Calculated properties

InAl2P2Bi (P3m1)
functional: PET-OMAD-S (machine-learned potential)
volume: 24.8 Å³/atom

Ga2Al3P3As2 (Imm2, orthorhombic)
functional: HSE06
calculated minimum direct band gap: 2.237 eV

Sc6SnSiO2 (Fm-3m)
functional: rMS-RPBEl
density of states within about 0.4 eV of the Fermi energy: 0.930 states/eV per atom
energy of mixing ΔE_mix (reference states: Sc3SnO and Sc3SiO, both in space group Pm-3m): 10.80 meV atom⁻¹

ZrSn2S2Se4 (C2/m, monoclinic)
functional: PET-OMAD-S+D3(BJ) (machine-learned potential)
minimum optical phonon frequency ω_min at the Γ point (imaginary modes negative): 48.82 1/cm

ZrHfRu2 (P4/mmm)
functional: HSE06
minimum optical phonon frequency ω_min at the Γ point (imaginary modes negative): 102.8 1/cm

K2HgPbO4 (P2/m, monoclinic)
functional: SevenNet-l3i5 (machine-learned potential)
remark: without LO-TO splitting
ω_max(Γ): 430 1/cm

CaScZn4 (Pmmm, orthorhombic)
functional: PET-OMat-S (machine-learned potential)
heat of formation: -0.30 eV atom⁻¹

4H-ZnS (P63mc), -1% uniaxial strain along [0001]
functional: LDA
volume: 18.4 Å³/atom
measured: unstrained ZnS (4-layer polytype, P63mc): volume = 19.81 Å³/atom (diffraction)

ordered In0.4Al0.6As (I-4m2, tetragonal), at 1 GPa
functional: HSE06
calculated minimum direct band gap: 1.771 eV

NbCr3C4 (Pm-3m, cubic)
functional: HSE06
density of states within about 0.4 eV of the Fermi energy: 0.240 states/eV per atom
spin polarization near EF: 75.93 %
Hill-averaged shear modulus GH: 158.1 GPa
VRH Young's modulus: 394.5 GPa
highest Γ-point phonon frequency of the simulation cell: 656.8 1/cm
largest on-site spin moment: 2.497 μB

C5H3ClN2O2 (P1), at 6 GPa
functional: SevenNet-0+D3(BJ) (machine-learned potential)
volume: 8.8 Å³/atom
measured: C5H3ClN2O2 (P1) at ambient pressure: volume = 11.50 Å³/atom (100 K, diffraction)

In2GaN3 (P-3m1, trigonal)
functional: PBEsol
remark: doubtful
hole effective mass mh* harmonically averaged over directions: 0.597 mₑ